Computed values

Crystal; Space group; System; lab value; Theory; Volume per atom [Å^3/atom]
NaC12; P6/mmm; -; -; vdW-DF-cx; 9.5
GaN; -; -; volume = 11.52 Å³/atom (diffraction); r2SCAN meta-GGA; 11.4
NbP; P-6m2; -; -; GGA-PBEsol; 15.6
In6ScBN8; P-42m; -; -; MACE-MPA-0 (machine-learned potential); 14.2
BaAl2Si2; Pnma; biaxially strained by -0.75% in the (001) plane; unstrained BaAl2Si2 (Pnma): volume = 23.16 Å³/atom (298 K, diffraction); GGA-PBE; 23.2
rhodochrosite (MnCO3); R-3c; -; volume = 10.32 Å³/atom (diffraction); r2SCAN meta-GGA; 10.2
Pt3NiAl4; R3; biaxially strained by +1% in the (0001) plane; -; DFT-LDA; 13.8
ordered BaZr0.5Ti0.5O3; P4/mmm; under an applied pressure of 6 GPa; -; rev-vdW-DF2; 13.6
Pb2ZrTiO6; Fm-3m; -; -; GGA-PBEsol; 13.1
BiFeTa2O8; Cm; +1% uniaxial strain along [010]; -; PET-OMat-S (machine-learned potential); 13.1
LaAlO3; Imma; -; LaAlO3 (Pm-3m): volume = 11.11 Å³/atom (diffraction); PET-OMat-S (machine-learned potential); 11.1
FePd; P-6m2; -; -; GGA-PBE; 13.9
RuPtNi2Ge4; Pm; -1.2% biaxial strain in the (001) plane; -; GGA-PBEsol; 14.3
TiTa2AlCo8; P3m1; -; -; SevenNet-l3i5 (machine-learned potential); 12.4
Cd3Zn3S4Se2; P3m1; biaxially strained by -3% in the (0001) plane; -; PET-MAD-S 1.6 (machine-learned potential); 22.5
NbWSn2S8; Cm; ε_[100] = +1%, uniaxial; -; PBE+D3(BJ); 20.6
AgInSeS; I212121; -; -; GGA-PBE; 26.9
GaAl2P3; Cmc21; ordered, space group Cmc21, 33% unlike pairs; -; GGA-PBE; 20.9
WMoO6; P4/mmm; at 7.5 GPa; -; GGA-PBE; 13.5
CoNi5O6; P-3m1; -; -; AM05; 8.7
Zr2MoN3; P-3m1; ε_[0001] = -1.6%, uniaxial; -; PET-OMat-S (machine-learned potential); 11.4
NaFeO2; C2/m; -; NaFeO2 (Pna21): volume = 13.60 Å³/atom (diffraction); GGA-PBEsol; 10.4
anti-NiAs-type NbN; -; biaxially strained by +3% in the (0001) plane; unstrained NbN (P63/mmc): volume = 10.55 Å³/atom (diffraction); rSCAN; 11.3
Pb2SnNb3O9; P-3m1; -1.6% biaxial strain in the (0001) plane; -; PET-OMAD-S (machine-learned potential); 13.1
ordered Mg0.25Hg0.25Zn0.5S; P3m1; ordered, space group P3m1, 40% unlike pairs; -; GGA-PBE; 22.5
ordered Sc0.5In0.25Al0.25N; P2/m; biaxially strained by -2% in the (010) plane; -; PET-OMAD-S (machine-learned potential); 10.5
RuNiGe2; P4/mmm; biaxially strained by +1.5% in the (001) plane; -; GGA-PBE; 13.7
TiPtSi4; Amm2; -; -; GGA-PBEsol; 14.0
ordered Ta0.5Nb0.5N; P3m1; -; -; vdW-DF-C09; 12.9
rock-salt CaS; Fm-3m; -; volume = 23.03 Å³/atom (diffraction); DFT-LDA; 21.7
PbZn5Se6; P3m1; -; -; GGA-PBE; 25.8
ThRu2Ge2; I4/mmm; -; -; r2SCAN meta-GGA; 18.2